{"compound": "Cd2Bi", "space_group": "Fd-3m", "method": "DFT-PBEsol", "computed band gap [eV]": 0.00}
{"compound": "Sb2Te3", "system": "2D slab", "method": "HSE06@PBE", "computed band gap [eV]": 1.04}
{"compound": "AlB3N4", "space_group": "P-6m2", "method": "HSE06@PBE", "computed band gap [eV]": 3.97}
{"compound": "PtSSe", "space_group": "C2", "method": "DFT (r2SCAN)", "computed band gap [eV]": 0.00}
{"compound": "GeBiSbTe4", "space_group": "R3m", "system": "ε_biax = -2% in the (0001) plane", "method": "hybrid DFT (HSE06)", "computed band gap [eV]": 0.35, "lab value": "unstrained GeBiSbTe4 (trigonal, R-3m): band gap 0.2 eV"}
{"compound": "MoVSi2", "space_group": "Cmmm", "system": "lattice fixed to that of TiVSi2", "method": "LAK", "computed band gap [eV]": 0.00}
{"compound": "Tl2CuInCl6", "space_group": "P-3m1", "method": "hybrid DFT (HSE06)", "computed band gap [eV]": 2.92}
{"compound": "Nb2O5", "space_group": "Pmmn", "method": "DFT (r2SCAN)", "computed band gap [eV]": 2.75, "lab value": "Nb2O5 (phase not stated): band gap 3.4 eV (approximate)"}
{"compound": "Mn3GaN", "space_group": "Pm-3m", "system": "+3.6% shear strain between [110] and [001]", "method": "DFT-PBE", "computed band gap [eV]": 0.00}
{"compound": "HfNb3O8", "space_group": "Immm", "system": "+3.6% biaxial strain in the (010) plane", "method": "DFT-PBEsol", "computed band gap [eV]": 0.00}
{"compound": "SnSi2O6", "space_group": "C222", "method": "hybrid DFT (HSE06)", "computed band gap [eV]": 4.94}
{"compound": "Cs2AgYF6", "space_group": "Fm-3m", "system": "on the lattice of Cs2NaYF6", "method": "DFT (LDA)", "computed band gap [eV]": 2.98}
{"compound": "InGaS2", "space_group": "P3m1", "method": "HSE06@PBE", "computed band gap [eV]": 1.83}
{"compound": "LiNO2", "space_group": "Imm2", "method": "PBE0@PBE", "computed band gap [eV]": 4.77}
{"compound": "alpha-Ge3N4", "system": "ε_biax = -0.5% in the (0001) plane", "method": "GLLB-SC", "computed band gap [eV]": 4.21}
{"compound": "AuBS2", "space_group": "P3m1", "method": "DFT-PBE", "remark": "doubtful: the gap is so narrow that the bands may be crossed or inverted", "computed band gap [eV]": 0.08}
{"compound": "K2SnBrClI4", "space_group": "I4mm", "method": "PBE0@PBE", "computed band gap [eV]": 2.00}
{"compound": "Sc3Al2N5", "space_group": "R-3m", "system": "ε_biax = +2.4% in the (0001) plane", "method": "DFT-PBEsol", "computed band gap [eV]": 0.39}
{"compound": "Ba3ZnP2Te", "space_group": "P4/mmm", "method": "DFT (LDA)", "computed band gap [eV]": 0.15}
{"compound": "Hf3VSe8", "system": "2D slab", "method": "DFT (r2SCAN)", "remark": "doubtful", "computed band gap [eV]": 0.00}
{"compound": "B2 MnZn", "system": "ε_biax = -1.6% in the (001) plane", "method": "optB88-vdW", "computed band gap [eV]": 0.00}
{"compound": "antifluorite Na2S", "system": "ε_biax = -0.8% in the (001) plane", "method": "GW (G0W0@PBE)", "computed band gap [eV]": 4.21}
{"compound": "CsGeI2Br", "space_group": "Fmmm", "method": "DFT (LDA)", "computed band gap [eV]": 1.40}
{"compound": "CrSb2", "space_group": "Pnn2", "method": "WC", "computed band gap [eV]": 0.00, "lab value": "CrSb2 (orthorhombic marcasite, Pnnm): band gap 0.14 eV (electrical resistivity)"}
{"compound": "ZrTi2SiO8", "space_group": "P-1", "method": "r2SCAN+rVV10", "computed band gap [eV]": 1.83}
{"compound": "W2Se3Te", "system": "sheet, +1% biaxial strain in its plane", "method": "hybrid DFT (HSE06)", "computed band gap [eV]": 1.78}
{"compound": "AgP2BiS6", "system": "2D slab, lattice fixed to that of AgP2BiSe6", "method": "DFT-PBE", "remark": "doubtful: a control may not isolate what it is meant to, or may not be quite as described", "computed band gap [eV]": 2.14}
{"compound": "β-Sn3N4", "method": "RPBE", "computed band gap [eV]": 0.00, "lab value": "Sn3N4 (γ, spinel, Fd-3m): band gap 1.55 eV"}
{"compound": "cinnabar-type HgSe", "system": "ε_biax = -0.5% in the (0001) plane", "method": "PBE0@PBE", "computed band gap [eV]": 1.61, "lab value": "unstrained HgSe (F-43m): band gap 0.0 eV (zero-gap material)"}
{"compound": "Na2O", "space_group": "Pn-3m", "method": "GW (G0W0@PBE)", "computed band gap [eV]": 1.33}
{"compound": "cubic BaZrO3", "space_group": "Pm-3m", "system": "uniaxial strain ∥ [111]: +1%, transverse dimensions constant", "method": "HSE06@PBE", "computed band gap [eV]": 4.92, "lab value": "unstrained BaZrO3 (cubic perovskite, Pm-3m): band gap 5.3 eV"}
{"compound": "Te2As2S", "space_group": "C2/m", "system": "+2.4% biaxial strain in the (100) plane, other dimensions held", "method": "DFT (LDA)", "remark": "doubtful: the gap is so narrow that the bands may be crossed or inverted", "computed band gap [eV]": 0.07}